Calculated properties

1. Pb6OTe5 (C2/m), -2.4% biaxial strain parallel to (001): PET-OMat-S (machine-learned potential) energy relative to the unstrained cell 4.756 meV/atom, mean in-plane stress, positive in tension -0.978 GPa
2. TiHf2S6, two-dimensional (2D) nanosheet: DFT-PBEsol electron affinity 5.58 eV
3. Fe3Co2 (I4/mmm): EAM (force field) (remark: without LO-TO splitting) highest zone-center phonon 283 cm-1
4. baddeleyite-type NbNO, -1.5% biaxial strain parallel to (001): DFT-PBEsol (remark: doubtful) hole mass (harmonic mean over directions) 1.371 m_e
5. Ti4Cu5Ni (P4/mmm): MACE-MPA-0 (machine-learned potential) volume 14.0 Å³/atom
6. TiSnS3Se (P3m1): PET-OMat-S+D3(BJ) (machine-learned potential) volume 21.4 Å³/atom
7. MgCd2ZnTe4 (Cm), +1% [001] uniaxial strain: DFT-PBE lattice constant a 15.15 Å, lattice constant b 4.564 Å, lattice constant c 8.030 Å, density 5.008 g/cm³, mean distance to the nearest neighbour 2.765 Å, shortest distance from Zn to its first shell of neighbours 2.682 Å
8. Ge2SiP3, two-dimensional (2D) nanosheet, both in-plane lattice constants changed by +3%: PBE+D3(BJ) ionization potential 5.63 eV
9. Cr6Cu2CN (Fm-3m), +3.6% biaxial strain parallel to (111): DFT-PBE (remark: doubtful) mean in-plane stress, positive in tension 9.753 GPa
10. AgCuCr2O4 (C2/m): WC+U (remark: doubtful) electron effective mass 0.70 m_e
11. ordered W0.25Mo0.75Se2 (P-6m2): MS2 (remark: doubtful: it includes the strain energy of another functional's geometry) formation energy -0.63 eV/atom
12. h-BN (P63/mmc), +3% strain along [0001], no Poisson relaxation: r2SCAN+rVV10 energy relative to the unstrained cell 0.233 meV/atom, uniaxial stress, positive in tension 0.998 GPa
13. ordered ReSe0.5Te1.5 (P3m1): LDA (VWN) density of states within about 0.2 eV of the Fermi level 1.046 states/eV per atom
14. α-CaF2, -3% biaxial strain parallel to (001), zero out-of-plane strain: DFT-PBEsol static dielectric constant 6.7 [expt.: CaF2 (Fm-3m): static permittivity = 6.8 (at 300 K, by the method of substitution, on single crystals)]
15. VNiSi4 (R-3m): MACE-MPA-0 (machine-learned potential) bulk modulus 110 GPa
16. ZrGe (Fm-3m): DFT-PBE elastic constant C44 23.21 GPa
17. SnS2 (Imma): PBE+D3(BJ) volume 23.2 Å³/atom
18. LiGeNbO5 (Pnma), -1.5% [100] uniaxial strain: DFT-PBE (remark: doubtful) electron effective mass 1.79 m_e
19. Ba2TiSi2O8 (P4bm), -1.5% biaxial strain parallel to (100): rigid-ion Morse (force field) volume 14.4 Å³/atom [expt.: unstrained Ba2TiSi2O8 (P4bm): volume = 14.54 Å³/atom (diffraction)]
20. WMoS4, sheet: GFN1-xTB (tight binding) calculated band gap 1.69 eV
21. ordered Ge0.5Si0.5O2 (Cmmm), +2% biaxial strain parallel to (001), zero out-of-plane strain: DFT (LDA) electron effective mass 0.36 m_e
22. wurtzite CdS (P63mc), -1% biaxial strain in the (0001) plane: DFT-PBE volume 25.6 Å³/atom [expt.: unstrained CdS (P63mc): volume = 25.12 Å³/atom (diffraction)]
23. SnCdS2 (P4/mmm), +3% [100] uniaxial strain: DFT-PBEsol (remark: without LO-TO splitting) highest zone-center phonon 203 cm-1
24. Al2NTe (R-3m): DFT-PBE density 5.096 g/cm³, mean distance to the nearest neighbour 2.410 Å, lattice constant a 3.480 Å, lattice constant c 18.23 Å, mean distance from the Al site to its 3 nearest neighbours 2.274 Å